Simulation summary

Crystal, Symmetry, Case, Method, Remark, Result, measured
CsF5FeNi, Imma, -, PBE+U, -, formation energy from the elements -2.58 eV/atom, -
β-PtTi, -, -, DFT (PBE), -, density of states N(E) averaged over approximately EF ± 0.2 eV 1.436 states/eV per atom; average Fermi velocity 3.854 10⁵ m/s, -
GaInN2, P4/mmm, at 5 GPa, SevenNet-l3i5 (machine-learned potential), -, mean atomic volume 11.4 Å³/atom, -
CdCoSe2, R3m, -, optB88-vdW, -, mean atomic volume 24.4 Å³/atom, -
Mo4SeTe7, P3m1, +0.5% uniaxial strain along [1-100], HSE06@PBE, -, calculated minimum direct energy gap 1.092 eV, -
InNZn2, Cmcm, -, PET-MAD-S 1.6 (machine-learned potential), without LO-TO splitting, highest phonon wavenumber at q = 0 (without LO–TO splitting) 666 cm⁻¹, -
CCdO, I2_12_12_1, +3% biaxial strain in the (001) plane, DFT (PBEsol), doubtful, density of states N(E) averaged over approximately EF ± 0.2 eV 0.072 states/eV per atom, -
CsGaS2-mC16, -, +0.5% uniaxial strain along [010], DFT (PBE), -, unit cell dimension a 7.712 Å; unit-cell edge length b 12.45 Å; c lattice constant 6.004 Å; density ρ 3.334 g/cc; avg. NN distance rNN 2.678 Å; minimum first-shell coordination distance d_min of S 2.325 Å, "CsGaS2 (C2/c): a = 7.432, b = 12.22, c = 5.911 Å (powder, X-ray diffraction, on the paper's own axes)"
MnSe2TaTe2, P-6m2, -, rVV10, not the ground state, net magnetic moment μ 0.45 μ_B/atom, -
CuAu-ordered AsGa2Sb, P-4m2, -, DFT (PBE), -, mean atomic volume 26.8 Å³/atom, -
BInP2, R3m, +3% biaxial strain in the (10-10) plane, DFT (PBE), -, mean atomic volume 19.2 Å³/atom, -
K2ZnF2Cl2, I4/mmm, -, DFT (PBEsol), -, formation energy from the elements -2.05 eV/atom, -
BaO6PbSn2, Amm2, -, MACE-MPA-0 (machine-learned potential), without LO-TO splitting, highest phonon wavenumber at q = 0 (without LO–TO splitting) 631 cm⁻¹, -
CoNiRuSi6, P3m1, +4.5% shear strain between [0001] and [1-100], MACE-MPA-0 (machine-learned potential), -, total energy per atom referenced to zero strain 3.769 meV atom⁻¹; stress in shear 1.987 GPa, -
Br2Te, P4_2/mnm, on the lattice of TeI2, r²SCAN+D3(BJ), -, calculated band gap 0.53 eV, -
AlBi2LiPb, Pmmm, -, PET-OMAD-S (machine-learned potential), doubtful: it relaxed to a cell whose proportions differ from the given one's by over 8%, formation energy from the elements 0.16 eV/atom, -
Al2As3Ga2N, R3m, -, LAK, -, density of states N(E) averaged over approximately EF ± 0.2 eV 0.059 states/eV per atom, -
marcasite-type FeSe2, -, -, DFT (PBEsol), without LO-TO splitting, highest phonon wavenumber at q = 0 (without LO–TO splitting) 327 cm⁻¹, -
MoSe4Te4W3, Pmm2, -, DFT (r2SCAN), doubtful: it includes the strain energy of another functional's geometry, formation energy from the elements -0.37 eV/atom, -
Mg4SSeTe2, P3m1, -, DFT (PBEsol), -, mean atomic volume 28.6 Å³/atom, -
SSeTe2Zn4, Cm, -, DFT (PBEsol), -, directionally averaged hole effective mass (harmonic mean) 0.188 m₀, -
Y2Al5N7, R-3m, -, DFT (LDA), -, mean atomic volume 9.7 Å³/atom, -
AlGaN2, P3m1, -, DFT (PBE), -, unit cell dimension a 3.173 Å; c lattice constant 20.55 Å; density ρ 4.625 g/cc; avg. NN distance rNN 1.925 Å; minimum first-shell coordination distance d_min of Ga 1.946 Å; d_max from Ga to its first coordination shell 1.987 Å, -
Al2PAs, P3m1, at 1 GPa, PET-OMat-S (machine-learned potential), -, mean atomic volume 21.9 Å³/atom, -